Simulation summary

When InCoS₂ (R3̄m) is calculated with MACE-MPA-0 (machine-learned potential), the V/N is 19.3 Å³/atom.

When NbRu₄Al₃ (P4/mmm) is calculated with HSE06, the V/N is 13.7 Å³/atom.

When Co4PdNi (Cm) is calculated with PBEsol, the V/N is 11.2 Å³/atom.

We ran GFN1-xTB (tight binding) on Pb₃CdSe₄ (I4/mmm) (at 6 GPa) and found that its V/N is 24.1 Å³/atom.

We ran r2SCAN0 on ZnSiSbAs (I212121) and found that its V/N is 24.1 Å³/atom.

When NpB₂C (R3̄m) is calculated with PBEsol, the V/N is 10.7 Å³/atom.

When MgZrNi₂ (P4₂/mmc) is calculated with r2SCAN, the V/N is 15.3 Å³/atom.

When C3H3N7S3 (P-1) (at 3 GPa) is calculated with r2SCAN+D3(BJ), the V/N is 11.7 Å³/atom.

We ran r2SCAN on CoSn2 (I4/mcm) and found that its V/N is 18.0 Å³/atom. In the lab, it shows a volume of 18.42 Å³/atom (diffraction).

When Ba₂RuAu (R3m) is calculated with PBEsol, the V/N is 36.6 Å³/atom.

When C₈H₆N₂O₂Se₄ (P1̄) (at 1.5 GPa) is calculated with rVV10, the V/N is 12.0 Å³/atom.

We ran PET-MAD-S 1.6+D3(BJ) (machine-learned potential) on C13H10N4O5 (C2) and found that its V/N is 9.6 Å³/atom. As measured, C13H10N4O5 (C2) has a volume of 9.89 Å³/atom (120 K, diffraction).

We ran PBEsol on Ca₂Ni₆GaC (R3̄m) and found that its V/N is 13.8 Å³/atom.

We ran r2SCAN on In₆AlAsP₂Sb₄ (Cm) and found that its V/N is 30.3 Å³/atom.

When Mg₂CdCo₂O₅ (P1) is calculated with PBE+U, the V/N is 10.6 Å³/atom.

When CuAuSn (I4/mmm) (+2% isotropic strain within the (001) plane) is calculated with SevenNet-l3i5 (machine-learned potential), the V/N is 19.2 Å³/atom.